crystal & symmetry & system & functional & result & measured \\
\hline
monoclinic FeRu₂Si₂ & No. 12 & - & DFT-PBE & volume 12 Å^3/atom & - \\
tetragonal RbMn₂NTe & No. 107 & - & DFT-r2SCAN & formation energy from the elements -0.5 eV per atom & - \\
hexagonal Cs₃Ag₂SnAs₃ & No. 189 & - & DFT-HSE06 & calculated min. direct gap 0.51 eV & - \\
cubic germanium(II) fluoride & No. 198 & - & DFT-HSE06 & calculated band gap Eg 5.5 eV & - \\
hexagonal Ba₂Cd₂I & No. 187 & - & DFT-r2SCAN & bulk modulus 23 GPa & - \\
BaZnCl4 & Pnna & - & r²SCAN+rVV10 & ρ 3.41 g cm⁻³; energy above the convex hull of competing phases -4 meV atom⁻¹; E_coh per atom 3.76 eV per atom & - \\
triclinic RbSbS₂ & No. 2 & - & diffusion Monte Carlo on cohesion (with LDA's fixed nodes, against r²SCAN+rVV10) & change in cohesive energy on going from DFT to diffusion QMC -0.16 eV per atom & - \\
monoclinic Cs₂Au₂ZnAs₂ & No. 12 & start: HSE06 & GW (G0W0 from HSE06) & calculated band gap Eg 2.9 eV & - \\
bcc elemental bismuth & - & no spin & DFT-r2SCAN & formation energy from the elements 0.2 eV per atom & - \\
rhombohedral NaInSe₂ & No. 166 & - & r²SCANh & volume 24 Å^3/atom & volume 23.79 Å³/atom (diffraction) \\
tetragonal Ca₂FeO₃Cl & No. 129 & - & r²SCAN+U & formation energy from the elements -2.6 eV per atom & - \\
tetragonal Ta₃Al₂ & No. 127 & - & DFT-r2SCAN & shear modulus μ 120 GPa; modulus of elasticity 296 GPa & - \\